brookite TiO2 in Pbca, +1.6% uniaxial strain along [001] by r2SCAN+D3(BJ)-ATM (remark: without LO-TO splitting) → highest-frequency Γ mode without LO–TO splitting 855 cm^-1 [experiment: unstrained TiO2 (rutile, P42/mnm): highest zone-centre phonon 826 cm⁻¹ (single crystal, B2g mode)]
CsInCl2 in C2/c, on the lattice of CsInBr2 by PBEsol (remark: without LO-TO splitting) → highest-frequency Γ mode without LO–TO splitting 153 cm^-1
LaNbO₄ (lanthanum niobate) in I4₁/a, +0.8% (001) biaxial strain by PBEsol (remark: without LO-TO splitting) → highest-frequency Γ mode without LO–TO splitting 787 cm^-1 [experiment: LaNbO4 (C2/c): highest zone-centre phonon 803 cm⁻¹ (at room temperature, by Raman spectroscopy, on a polycrystal)]
PbZn₂Te₃ in Imm2, cell parameters taken from HgZn₂Te₃ by PBEsol (remark: without LO-TO splitting) → highest-frequency Γ mode without LO–TO splitting 213 cm^-1
NbWSe₄ in Cm, cell parameters taken from NbWTe₄ by r2SCAN+rVV10 (remark: without LO-TO splitting) → highest-frequency Γ mode without LO–TO splitting 271 cm^-1
trigonal Se in P3121, -1.5% biaxial strain in the (10-10) plane by HSE06+D3 (remark: without LO-TO splitting) → highest-frequency Γ mode without LO–TO splitting 267 cm^-1 [experiment: unstrained Se (P3221): highest zone-centre phonon 237 cm⁻¹ (Raman-active A1 mode)]
Pb₅SnTe₆ in C2/m, +2.25% biaxial strain parallel to (100), zero out-of-plane strain by HSE06 (remark: without LO-TO splitting) → highest-frequency Γ mode without LO–TO splitting 101 cm^-1
LaAu₅F₈ in I-4m2, cell parameters taken from LaAg₅F₈ by PET-MAD-S 1.6 (machine-learned potential) (remark: without LO-TO splitting) → highest-frequency Γ mode without LO–TO splitting 452 cm^-1
In5AsSb4 in I-4 by r2SCAN (remark: without LO-TO splitting) → highest-frequency Γ mode without LO–TO splitting 203 cm^-1
W₂RuAl in Cmmm by PBEsol (remark: without LO-TO splitting) → highest-frequency Γ mode without LO–TO splitting 351 cm^-1
LiYSe₂ in P-3m1 by PET-OMAD-S+D3(BJ) (machine-learned potential) (remark: without LO-TO splitting) → highest-frequency Γ mode without LO–TO splitting 371 cm^-1
CsTlSnF₆ in P312 by PET-MAD-S 1.6 (machine-learned potential) (remark: without LO-TO splitting) → highest-frequency Γ mode without LO–TO splitting 548 cm^-1